First-principles data

Q: What does optB88-vdW give for tetragonal Ru3Ag2Cu2 (I4mm)?
A: The volume is 14.5 Å³/atom.

Task: estimate the r2SCAN result for tetragonal Zr2Ir3CuSi4 (P-4m2) (under biaxial strain of +1% in the (001) plane).
Answer: strain normal to the (001) plane -1.508 %

Q: What does MGGAC give for Nb3Cr5 (Cmmm) (on the lattice of V3Cr5)?
A: The density of states within about 0.2 eV of the Fermi level is 0.634 states/eV per atom.

Task: estimate the MACE-MPA-0 (machine-learned potential) result for ZrRh5 (Cmmm).
Answer: lowest optical phonon at the zone centre (negative if imaginary) 114.0 cm⁻¹

Q: What does PBEsol give for O3-NaCoO2 (-1% axial strain in the [1-100] direction)?
A: The lattice constant a is 2.871 Å, the lattice constant c is 15.42 Å, the density is 5.125 g/cm³, the mean distance to the nearest neighbour is 2.014 Å, the shortest distance from Co to its first shell of neighbours is 1.916 Å and the longest distance from Co to its first shell of neighbours is 1.925 Å.
Measurements on unstrained NaCoO2 (O3 three-layer trigonal, R-3m) find a = 2.889, c = 15.609 Å (single crystal, hexagonal setting, single-crystal diffraction).

Task: estimate the rVV10 result for monoclinic C6F4Cl2 (P21/c).
Answer: volume 14.9 Å³/atom

Task: estimate the PBEsol result for orthorhombic RbAu2PSe4 (I222).
Answer: hole mass (harmonic mean over directions) 0.459 m_e

Task: estimate the PBEsol result for rhombohedral TaNb4C5 (R-3m) (P = 6 GPa).
Answer: volume 10.8 Å³/atom

Q: What does BEEF-vdW give for orthorhombic BaCd2Al (Cmcm)?
A: The volume is 28.8 Å³/atom.

Task: estimate the r2SCAN+rVV10 result for Hf2CoCu3Al2 (P3m1).
Answer: formation energy -0.37 eV/atom

Task: estimate the r2SCAN result for tetragonal Zr4NiGa (P4/mcc) (P = 9 GPa).
Answer: change in volume -6.645 %

Q: What does PBEsol give for monoclinic SnSi4O9 (C2) (remark: doubtful)?
A: The mean electron effective mass is 1.54 m_e.